DFT results

orthorhombic CuHo2BaO5 [#62]; PBE (remark: in its own antiferromagnetic order; 4f moments left out); magnetization M: 0.0 Bohr magnetons per atom
cubic europium(II) fluoride; HSEsol; mean atomic volume: 16 Å3/atom [measured: volume = 16.23 Å³/atom (diffraction)]
alpha-lithium oxide; PBE+D3; length of lattice vector a: 4.524 angstrom [measured: a = 4.61 Å (300 K, neutron diffraction)]
NaFeO2 [Pna21]; PBEsol; Fe spin magnetic moment ms: 3.13 μ_B [measured: ordered moment = 4.2 μB (β, for Fe, 290 K)]
cubic Eu (europium) [#229]; optB86b-vdW; Eu spin magnetic moment ms: 7.03 μ_B [measured: Eu (bcc, Im-3m): ordered moment = 5.9 μB (for Eu, helicoidal structure)]
perovskite KTO; r2SCAN+D3 (remark: of the electrons alone, at long wavelengths); RI: 2.21; n_max − n_min: 0.000 [measured: refractive index = 2.24 (cubic perovskite, at 633 nm, 298 K)]
orthorhombic RbYTe2O6 [#62]; HSE06; heat of formation: -1.9 eV atom⁻¹
orthorhombic KV2O13I3 [#46]; MS2; length of lattice vector a: 13.780 angstrom; b lattice parameter: 10.230 angstrom; c-axis lattice parameter: 8.038 angstrom [measured: a = 14.136, b = 10.201, c = 8.064 Å (293 K, diffraction, on the paper's own axes)]